r²SCAN predicts that Cs2MnSe2 [Ibam] (in the unit cell of Cs2MnTe2) (remark: doubtful) has a hole mass (harmonic mean over directions) of 1.935 m_e.

PBE predicts that Hf4Sn2SiGeO16 [Pmmm] (+1% uniaxial strain along [010]) has a hole mass (harmonic mean over directions) of 1.766 m_e, an energy relative to the unstrained cell of 1.058 meV/atom and a uniaxial stress, positive in tension of 3.054 GPa.

PBEsol predicts that BrCl5Rb6 [Cmmm] (in the unit cell of Cs6Cl5Br) has a mean distance to the nearest neighbour of 3.521 Å and a mean distance from the Rb site to its first shell of neighbours of 3.734 Å.

LAK gives MoSe6SnTi [Cm] (remark: doubtful: it includes the strain energy of another functional's geometry) an energy of formation of -0.55 eV/atom.

PET-OMAD-S (machine-learned potential) predicts that La2WS6 [R-3] has a lowest optical phonon at the zone centre (negative if imaginary) of -28.00 cm⁻¹.

PBE predicts that CrO6Se [P4cc] (external pressure of 2.5 GPa) has a volume of 13.3 Å³/atom.

rev-vdW-DF2 gives Bi3GeSbTe7 [P3m1] ((0001) in-plane biaxial strain of -4.5%) a strain normal to the (0001) plane of 5.200 %.

As measured, GaSb (F-43m) has a highest zone-centre phonon of 226 cm⁻¹ (by Raman scattering, on a bulk sample). LDA predicts that gallium(III) antimonide (GaSb) (remark: without LO-TO splitting) has a top optical phonon of 228 cm-1.